First-principles data

## Fe2MnCoPd2Ni2 (Pmmm), 1 + 1 superlattice
LAK results
net spin moment: 1.72 μB per atom

## Y2MnNiCo2 (Pmma), superlattice with a 1 + 1 repeat
PBEsol results
net spin moment: 0.46 μB per atom

## Co2NiCu (P2/m)
PBE results
net spin moment: 0.94 μB per atom

## TiCrN2 (P4/nmm), superlattice with a 4 + 4 repeat
PBE results
remark: not the ground state
net spin moment: 0.59 μB per atom

## MnS2, 2D slab
HSEsol results
remark: not the ground state
net spin moment: 1.00 μB per atom

## Fe2Co2NiPt (P4mm), superlattice with a 2 + 2 repeat
PBEsol results
net spin moment: 1.58 μB per atom

## ordered Zr0.5Ti0.5ClF (P-3m1), superlattice with a 2 + 2 repeat
PBEsol results
remark: doubtful
net spin moment: 0.28 μB per atom

## Bi2FeRuO6 (R3), superlattice with a 2 + 2 repeat
PBEsol results
remark: doubtful
net spin moment: 0.40 μB per atom

## NiIr (Pmmm), superlattice with a 3 + 3 repeat
PBEsol results
net spin moment: 0.21 μB per atom

## Ni (Fm-3m)
RPBE results
net spin moment: 0.65 μB per atom
measured: saturation moment per atom = 0.6 μB (bulk value)

## Y2MnNiO6 (P-3m1), superlattice with a 2 + 2 repeat
LDA results
net spin moment: 0.38 μB per atom
measured: Y2MnNiO6 (P21/c): saturation moment per atom = 0.497 μB (polycrystal, 5 K, magnetization up to 5 T)

## VSSe, 2D slab, parallel-stacked bilayer, Se on top of S
LDA results
net spin moment: 0.04 μB per atom

## VS2, 2D slab
PBE+D3(BJ) results
net spin moment: 0.31 μB per atom

## ZrTiCr2N4 (P4/mmm), 2 + 2 superlattice
PBE results
net spin moment: 0.66 μB per atom

## VMoSSeTe2 (P3m1), 1 + 1 superlattice
PBE results
net spin moment: 0.14 μB per atom

## ErThAu2 (Pmma), 1 + 1 superlattice
PBEsol results
net spin moment: 0.63 μB per atom

## NiPt2 (Fm-3m)
PBE results
net spin moment: 0.55 μB per atom

## NiAs-type CrTe
PBEsol results
net spin moment: 1.70 μB per atom
measured: saturation moment per atom = 1.065 μB (10 K, magnetisation against field)

## FeBr2, 2D slab, two stacked monolayers, same orientation, bromine above deeper-lying bromine
LDA results
net spin moment: 1.33 μB per atom

## FeB (Pnma)
WC results
net spin moment: 0.55 μB per atom
measured: saturation moment per atom = 0.56 μB (FeB type, bulk magnetic measurements)

## Fe2Co2N (P4/mmm)
PBEsol results
net spin moment: 1.59 μB per atom

## L10 CoPt (P4/mmm), 1 + 1 superlattice
PBE results
net spin moment: 1.14 μB per atom
measured: CoPt (P4/mmm): net moment = 1.2 μB/atom

## Fe2CoAu (Pmmm)
PBE results
net spin moment: 1.76 μB per atom

## BaSrMn2O6 (P-6m2), 1 + 1 superlattice
LDA results
net spin moment: 0.59 μB per atom